First-principles data

compound  space group  system  theory  remark  formation energy [eV/atom]  expt.
AlMo2Nb  No. 40  -  DFT-PBEsol  -  -0.24  -
ordered Sn0.2Si0.8C  No. 160  -  MACE-MPA-0 (machine-learned potential)  -  0.01  -
Sb3GaSe2Te4  Cm  -  DFT-PBEsol  doubtful: it includes the strain energy of another functional's geometry  -0.20  -
Bi2GaAlSb4  I-42m  -  PET-MAD-S 1.6 (machine-learned potential)  -  0.10  -
paratellurite (O2Te)  -  -  DFT-PBEsol  doubtful  -1.12  formation enthalpy -322.4 kJ/mol (298 K)
N2OSiTi  No. 9  -  rSCAN  doubtful: it includes the strain energy of another functional's geometry  -1.93  -
CO2Si2  No. 119  -  r²SCAN+rVV10  doubtful: it includes the strain energy of another functional's geometry  -1.76  -
Ge9Si2Sn  No. 8  -  PET-OMAD-S (machine-learned potential)  -  0.03  -
NbS2Se2W  No. 8  -  DFT (LDA)  doubtful: it includes the strain energy of another functional's geometry  -0.91  -
In3PSb2  No. 44  -  DFT-PBEsol  -  -0.09  -
ordered Ge0.1Si0.9  No. 8  -  optB86b-vdW  doubtful: it includes the strain energy of another functional's geometry  0.01  -
Ni3Sn-type Al3La  -  -  r²SCAN+D3(BJ)  doubtful: it includes the strain energy of another functional's geometry  -0.48  formation enthalpy -176 kJ/mol (powder, direct calorimetry)
Bi2SeTe2  No. 166  -  rev-vdW-DF2  doubtful: it includes the strain energy of another functional's geometry  -0.29  formation enthalpy -112 kJ/mol
ZrTaNbMo3C6  Pm  -  DFT-PBEsol  -  -0.34  -
zinc-blende BP  No. 216  -  DFT-PBE  -  -0.42  formation enthalpy -29 kcal/mol (cubic, 295 K, from violet phosphorus)
TaSnSe4  P2/m  sheet, 1 layer  rev-vdW-DF2  -  -0.45  -
ordered Cs1.5K0.5PdCl4  No. 69  -  PET-OMAD-S (machine-learned potential)  -  -1.44  -
InN4Sc2Y  No. 119  -  RPBE  doubtful: it includes the strain energy of another functional's geometry  -1.28  -
akimotoite (MgO3Si)  No. 148  -  PBE+D3  doubtful: it includes the strain energy of another functional's geometry  -2.83  formation enthalpy -1490 kJ/mol (ilmenite, 298 K)
GaInN3Sc  No. 6  -  DFT-PBEsol  -  -0.64  -
Li3La3Si4  Amm2  -  DFT-PBE  -  -0.23  -
ordered Ge0.5Si0.5O2  No. 14  -  r²SCAN+D3(BJ)-ATM  -  -2.38  -
ordered GeS0.5Se0.5  No. 11  ultrathin sheet, number of layers: 1  LAK  doubtful: it includes the strain energy of another functional's geometry  -0.11  -
Ag2Cu2In3Sn  No. 25  -  PET-OMat-S (machine-learned potential)  -  0.04  -
CN2Zr3  No. 11  -  optB88-vdW  doubtful: it includes the strain energy of another functional's geometry  -1.71  -
Ga4TaNb3O16  I-42m  -  MACE-MPA-0 (machine-learned potential)  -  -2.43  -
RuSiV  No. 216  -  DFT-PBEsol  -  -0.25  -
Sc2AlN3  Immm  -  PET-OMat-S (machine-learned potential)  -  -1.64  -
fluorite-type NiSi2  -  -  DFT-r2SCAN  doubtful: it includes the strain energy of another functional's geometry  -0.34  formation enthalpy -87.7 kJ/mol
Fe4HfMo  No. 186  -  PET-OMat-S (machine-learned potential)  -  -0.11  -
BiSbSnTe4  No. 160  -  rev-vdW-DF2  -  -0.22  -
Li2HfF6  P-31m  -  DFT-PBE  -  -3.48  -